Simulation summary

Sc2PdB6 in Pbam, no. 55 by r²SCAN => volume 9.8 Å³ per atom
Nd2Zn17 in R-3m, no. 166 by r²SCAN => shear modulus 63.0 GPa, Young's modulus 154 GPa, Poisson ratio 0.22, density 7.71 g/cm³, hydrostatic bulk modulus 92.0 GPa, universal anisotropy index 0.03
TiO(SO4)·H2O in P212121, no. 19 by r²SCAN shifted to the HSE06 gap => onset of direct absorption at 1 per μm 4.21 eV, calculated onset above band gap 0.01 eV, onset of direct absorption at 10 per μm 4.21 eV, direct absorption at 589 nm 0.00 per μm, efficiency of an ideal solar cell 0.5 μm thick by direct absorption 0.0 %
Rb5AuI4 in I4/mmm, no. 139 by r²SCAN+rVV10 => volume 47.2 Å³ per atom
C8H2Cl2O4Zn in P21/c, no. 14 by r²SCAN+rVV10 => volume 12.8 Å³ per atom
Sr2AgPuO6 in C2/m, no. 12 by r²SCAN+U => sizes of spin moments (with spin-orbit coupling, Pu) 1.22 μB
NiAuS2 in R-3m, no. 166 by r²SCAN => states at Fermi level with spin-orbit coupling 0.40 per eV per atom
Pa2Np2S7 in Cm, no. 8 by r²SCAN => electron mass (along b) 0.93 m_e, electron mass (along c) 4.1 m_e
Cs2HgTe in Fm-3m, no. 225 by r²SCAN+rVV10 => distance to the next valence band 0.05 eV
BaAg in Cmcm by r²SCAN => volume 36.4 Å³ per atom [measured: BaAg (Pnma): volume 35.86 Å³/atom (diffraction)]
Mg2TiPd8 in C2/m, no. 12 by r²SCAN => field gradient Vzz (Mg) -0.44 ×10²¹ V/m², field gradient's asymmetry (Mg) 0.52, quadrupole coupling size (Mg) 2.13 MHz, highest NQR line (Mg) 0.610 MHz, field gradient Vzz (Ti) 0.95 ×10²¹ V/m², field gradient's asymmetry (Ti) 0.20
Y5Bi2Sb2 in Cmce, no. 64 by r²SCAN+rVV10 => formation energy -1.11 eV per atom